| Formula | Symmetry | System | Theory | Remark | Result | experimental value |
|---|---|---|---|---|---|---|
| Al3B2As5 | Imm2 | - | HSE06 | - | calculated smallest direct gap 1.492 eV | - |
| bixbyite In2O3 | - | under biaxial strain of -1.5% in the (111) plane | HSE06 | - | calculated smallest direct gap 2.697 eV | unstrained In2O3 (Ia-3): optical gap = 3.7 eV (roughly, the onset of strong absorption, above a weak onset, at an unstated temperature) |
| MgCdHg2S4 | Cm, no. 8 | - | HSE06 | - | calculated smallest direct gap 1.464 eV | - |
| SrSnV2O8 | P-3m1, no. 164 | under biaxial strain of -4.5% in the (11-20) plane | r2SCAN+D3(BJ)-ATM | - | calculated smallest direct gap 3.789 eV | - |
| LaAuSe2 | C2/m | - | DD-PBE0 | - | calculated smallest direct gap 1.974 eV | - |
| MgHgO2 | R-3m, no. 166 | - | HSEsol | - | calculated smallest direct gap 3.601 eV; hole effective mass (harmonic mean over directions) 1.260 m_e | - |
| Sc2YN3 | P-3m1, no. 164 | - | r²SCAN | - | calculated smallest direct gap 1.136 eV | - |
| SrTiP2O8 | C2/m | - | r2SCAN+D3(BJ)-ATM | - | calculated smallest direct gap 3.065 eV | - |
| Bi2S3 | P2_1/c, no. 14 | - | HSE06+D3(BJ) | - | calculated smallest direct gap 1.215 eV | Bi2S3 (Pnma): smallest direct gap = 1.7 eV (electrodeposited film) |
| calcium ferrite-type SrIn2O4 | - | under biaxial strain of -2% in the (010) plane | HSE06 | - | calculated smallest direct gap 3.627 eV | unstrained SrIn2O4 (orthorhombic, Pnma): band gap = 3.67 eV (powder, diffuse reflectance) |
| MgZn4S3Se2 | R3m | - | vdW-DF2 | - | calculated smallest direct gap 0.979 eV | - |
| CaMoSe4 | I4_1/a, no. 88 | at the lattice parameters of SrMoSe4 | TASK | - | calculated smallest direct gap 0.861 eV | - |
| InPO4 | Cmmm, no. 65 | - | M06 | - | calculated smallest direct gap 3.595 eV | - |
| Al6P2As3Sb | P3m1, no. 156 | - | MS1 | - | calculated smallest direct gap 1.051 eV | - |
| In2Ga2AsP2Sb | P2, no. 3 | under biaxial strain of +2% in the (100) plane | HSE06 | - | calculated smallest direct gap 0.414 eV | - |
| Pb3ZnSnTe5 | R3m, no. 160 | - | HSE06 | doubtful: the gap is so narrow that the bands may be crossed or inverted | calculated smallest direct gap 0.688 eV | - |